At the DFT-r2SCAN level, Li2S2 (Pnma) shows a net magnetic moment μ of 0.00 Bohr magnetons per atom.
According to r²SCAN+rVV10, tetragonal LaNd3Ge2S2 (I4/mmm) (remark: 4f moments left out) has a net magnetic moment μ of 0.00 Bohr magnetons per atom.
According to DFT-r2SCAN, PbZrF8 (P422) has a ΔHf of -2.98 eV per atom.
According to DFT-r2SCAN, Li3Mn3SiAs2 (P-62m) has a net magnetic moment μ of 0.00 Bohr magnetons per atom.
According to DFT-r2SCAN, hexagonal HfMnP (P-62m) has an atomic volume of 14.4 Å^3/atom.
According to DFT-r2SCAN, rhombohedral Ni3Ge(BO3)2(CO3)2 (R-3) (remark: the magnetic order is undecided) has a net magnetic moment μ of 0.10 Bohr magnetons per atom.
As measured, KHF2 (I4/mcm) has a formation enthalpy of -219.98 kcal/mol (298 K). At the DFT-r2SCAN level, orthorhombic KHF2 (Cmc21) shows a ΔHf of -2.42 eV per atom.
At the DFT-r2SCAN level, rhombohedral V2ReRh9 (R3m) shows a B0 of 293 GPa.
At the r²SCAN+U level, tetragonal CaMn4O5 (I-4) shows a ΔHf of -2.19 eV per atom.
At the DFT-PBE level, Hf6CoGa2 (P-62m) shows a B0 of 120 GPa.
According to PBE force theorem, cubic Cs4CaCr3I12 (Im-3) (transition: Curie) has a θCW (magnetic force theorem) of 405 K, a spin-wave bandwidth (magnetic force theorem) of 103 meV and a spin-wave stiffness constant (magnetic force theorem) of 305 meV Å².
Experiment gives Ho2O3 (Ia-3) a volume of 14.91 Å³/atom (diffraction). At the DFT-r2SCAN level, Ho2O3 (C2/m) shows an atomic volume of 13.4 Å^3/atom.
At the DFT-PBEsol level, orthorhombic ordered Cs0.5Li0.5AuS (Cccm) shows an atomic volume of 24.8 Å^3/atom.
According to DFT-HSE06, Ba(SCN)Cl (P21/m) has a calculated direct gap Eg^dir of 5.37 eV.
At the r²SCAN+rVV10 level, orthorhombic Ca2ThO4 (Pbam) shows a theoretical density of 5.97 g cm⁻³, an energy above the convex hull of competing phases of 134 meV/atom and an E_coh of 6.73 eV per atom.
As measured, Fe2AlB2 (Cmmm) has a Curie temperature of 280 K (from an Arrott plot, on a polycrystal). At the r²SCAN linear response, Monte Carlo level, orthorhombic Fe2AlB2 (Cmmm) (transition: Curie) shows a Curie temperature from linear-response exchange parameters of 564 K.